Calculated properties

Within r2SCAN shifted to the HSE06 gap, sarcopside-type Mg3(PO4)2 is found to have a direct optical absorption onset E_onset at 1 μm⁻¹ of 8.25 eV, a calculated absorption threshold measured from the band-gap energy of 0.95 eV, a direct optical absorption onset E_onset at 10 μm⁻¹ of 8.94 eV, a direct contribution to the absorption coefficient at 589 nm of 0.00 per μm and an ideal PCE at 0.5 μm absorber thickness (direct transitions only) of 0.0 %. Within r2SCAN+rVV10, AsOF (#14) is found to have a volume of 15.8 A^3/atom. Experimentally, AuSb2 (Fm-3m) has a volume of 24.57 Å³/atom (diffraction). Within r2SCAN+rVV10, AuSb2 (#63) is found to have a volume of 24.6 A^3/atom. Na3ScCr2S6 (C2/m) was studied in r²SCAN, where its antiferromagnetic transition temperature equals 14 K, its mean-field critical temperature equals 85 K and its Curie–Weiss temperature equals 84 K.